First-principles data

Within DFT-LDA, Sn(Al) (site 1 of 2) in beta-AlF3 (1 in 6) is found to have a theoretical largest gap near E_F of 3.489 eV and a theoretical energy of the lowest unoccupied state relative to the highest occupied state of 0.267 eV. As measured, undoped AlF3 (R-3c) has a band gap of 11.0 eV (approximate value).
Within DFT (PBEsol), Ta(Hf) in HfSiC2 (R3m) (1 in 7) is found to have a theoretical largest gap near E_F of 1.127 eV and a theoretical energy of the lowest unoccupied state relative to the highest occupied state of 0.000 eV.
Within HSE03, neutral V(As) (next to 4 Al) in GaAl4As5 (Imm2) (30-atom cell) is found to have a theoretical largest gap near E_F of 0.455 eV and a theoretical energy of the lowest unoccupied state relative to the highest occupied state of 0.000 eV.
Sc2Au2SnGe (P-4m2) was studied in DFT (PBEsol), where its theoretical largest gap near E_F equals 0.207 eV and its theoretical energy of the lowest unoccupied state relative to the highest occupied state equals 0.207 eV.
C substituting for N (next to 1 Al, 1 Ga and 2 In) in InGa2Al3N6 (Cm) (1 in 18) was studied in HSE06@PBE, where its theoretical largest gap near E_F equals 1.309 eV, its theoretical energy of the lowest unoccupied state relative to the highest occupied state equals 1.202 eV, its total spin magnetic moment of the cell equals 1 μ_B and its largest atomic spin magnetic moment equals 0.179 μ_B.
Within HSE06@PBE, LiHS (Ama2) is found to have a theoretical largest gap near E_F of 4.494 eV and a theoretical energy of the lowest unoccupied state relative to the highest occupied state of 4.494 eV.
Within DFT (PBE), Bi(Mg) (site 3 of 3) in Mg3CdZn2O6 (P3m1) (1 in 9) is found to have a theoretical largest gap near E_F of 0.454 eV and a theoretical energy of the lowest unoccupied state relative to the highest occupied state of 0.000 eV.
Within HSE06 hybrid DFT, ScInGa2O6 (P-3m1) is found to have a theoretical largest gap near E_F of 3.846 eV and a theoretical energy of the lowest unoccupied state relative to the highest occupied state of 3.846 eV.
Within HSE06 hybrid DFT, ScInAlN3 (P3m1) is found to have a theoretical largest gap near E_F of 2.931 eV and a theoretical energy of the lowest unoccupied state relative to the highest occupied state of 2.931 eV.
Neutral Ge(Mg) in MgGeO3 (R32) (40-atom cell) was studied in DFT (PBE), where its theoretical largest gap near E_F equals 1.980 eV and its theoretical energy of the lowest unoccupied state relative to the highest occupied state equals 1.062 eV. In the lab, undoped MgGeO3 (Pbca) shows an optical gap of 5.68 eV (polycrystal, 295 K, diffuse reflectance).
Neutral In(Ga) (site 3 of 4) in InGa4AlN6 (P3m1) (36-atom cell) was studied in SCAN, where its theoretical largest gap near E_F equals 1.242 eV and its theoretical energy of the lowest unoccupied state relative to the highest occupied state equals 1.242 eV.
Within PBE0@PBE, InGaAl2N4 (P-42m) is found to have a theoretical largest gap near E_F of 3.767 eV and a theoretical energy of the lowest unoccupied state relative to the highest occupied state of 3.767 eV.
Within PBE+D3, Ge(As) (site 2 of 4) in Ga5AlP2As4 (Pm) (12.5% Ge) is found to have a theoretical largest gap near E_F of 0.718 eV and a theoretical energy of the lowest unoccupied state relative to the highest occupied state of 0.000 eV.
beta-Ge3N4 was studied in B3LYP, where its theoretical largest gap near E_F equals 3.752 eV and its theoretical energy of the lowest unoccupied state relative to the highest occupied state equals 3.752 eV.
Within r2SCAN meta-GGA, neutral Si(Ge) (next to 4 Ge) in Ge2Si (Cm) (30-atom cell) is found to have a theoretical largest gap near E_F of 0.796 eV and a theoretical energy of the lowest unoccupied state relative to the highest occupied state of 0.796 eV.
TiSiO4 (Cmmm) was studied in HSE03, where its theoretical largest gap near E_F equals 2.308 eV and its theoretical energy of the lowest unoccupied state relative to the highest occupied state equals 2.308 eV.